First-principles data

Formula & Space group & System & Method & Remark & Result & expt. \\
\hline
trigonal WMoS3Se & P3m1 & -1.2% isotropic strain within the (0001) plane & PBE+D3(BJ) & - & electron effective mass 0.49 m_e & - \\
vanadium(IV) oxide(B) & C2/m & - & GGA-PBE & - & density of states N(E) averaged over approximately EF ± 0.4 eV 0.418 states/eV per atom; spin polarization near the Fermi level 92.46 %; largest on-site spin moment 1.161 μB & - \\
TiIrO4 & P21/c & -1.5% uniaxial strain along [001] & GGA-PBE & - & density of states N(E) averaged over approximately EF ± 0.4 eV 0.387 states/eV per atom; strain energy 1.323 meV/atom; σ (uniaxial, tension positive) -2.566 GPa & - \\
ScGeSbTe4 & I-4m2 & +1.5% biaxial strain in the (001) plane, other dimensions held & GGA-PBE & - & calculated band gap Eg 0.00 eV & - \\
α-beryllium dichloride & Ibam & +3% axial strain in the [001] direction & PET-OMAD-S+D3(BJ) (machine-learned potential) & - & atomic volume 21.2 A^3/atom & unstrained BeCl2 (Ibam): volume 22.58 Å³/atom (diffraction) \\
rhombohedral carbon & R-3m & +1% axial strain in the [11-20] direction & rVV10 & without LO-TO splitting & top zone-centre optical mode 1546 1/cm & unstrained C (diamond, Fd-3m): highest zone-centre phonon 1332 cm⁻¹ (single crystal, T2g, Raman) \\
trigonal ordered Sn0.25Ge0.75 & P-3m1 & (0001) biaxial strain, ε∥ = +1.6%, ε⊥ = 0 & PET-OMat-S (machine-learned potential) & - & lowest ω_opt(Γ) (< 0 if imaginary) 30.22 1/cm & - \\
orthorhombic Sr2HfTiO6 & Pmm2 & - & GGA-PBE & doubtful & hole conductivity effective mass (directional harmonic mean) 1.402 m_e & - \\
rhombohedral Ga3Al2PAs4 & R3m & - & GGA-PBE & - & enthalpy of formation -0.41 eV/atom & - \\
germanium(IV) selenide & - & nanosheet & r²SCAN & - & ionization potential 5.94 eV & - \\
CdHgSSe & R3m & +1.6% uniaxial strain along [0001] & LAK & - & strain energy 1.440 meV/atom; σ (uniaxial, tension positive) 1.068 GPa & - \\
Al8P5As3 & Pm & - & SevenNet-l3i5 (machine-learned potential) & - & atomic volume 21.7 A^3/atom & - \\
tetragonal strontium dioxide & I4/mmm & - & rSCAN & doubtful & electron effective mass 0.97 m_e & - \\
cubic barium nickel tungstate & Fm-3m & - & GGA-PBE & - & magnetic moment per atom 0.20 Bohr magnetons per atom & - \\
gamma-trisilicon tetranitride & - & sheared by +5.4% between the [001] and [110] axes & GFN1-xTB (tight binding) & - & calculated direct gap Eg,dir 3.771 eV & unstrained Si3N4 (c (cubic), Fd-3m): band gap 4.8 eV \\
monoclinic Li2TaNbO6 & C2/m & -1.2% axial strain in the [100] direction & PET-OMat-S (machine-learned potential) & - & atomic volume 12.7 A^3/atom & - \\
K3Cl2Br & I4/mmm & - & PBE0@PBE & - & calculated direct gap Eg,dir 6.774 eV & - \\
Hf4ZrSe10 & P-3m1 & +2.4% biaxial strain in the (0001) plane & PBE+D3(BJ) & - & strain perpendicular to the (0001) plane -0.990 % & - \\
cubic CdCuAl4O8 & F-43m & - & MACE-MPA-0 (machine-learned potential) & - & atomic volume 10.3 A^3/atom & - \\
PtAl3 & P4/mmm & - & GGA-PBEsol & - & calculated band gap Eg 0.00 eV & - \\
zeta-Ta4C3 & R-3m & - & MACE-MPA-0 (machine-learned potential) & - & enthalpy of formation -0.62 eV/atom & - \\
trigonal Mg4SSe2Te & P3m1 & - & AM05 & doubtful: it includes the strain energy of another functional's geometry & enthalpy of formation -1.12 eV/atom & - \\
Hf3ZrSe3STe4 & Cm & -0.8% uniaxial strain along [010] & PBE+D3(BJ) & - & maximum first-shell bond length around sulfur 2.549 Å; mean lateral strain ε_lat 0.156 % & - \\
tetragonal InScNiO4 & I4mm & cell parameters taken from LaScNiO4 & GGA-PBEsol & - & magnetic moment per atom 0.05 Bohr magnetons per atom & - \\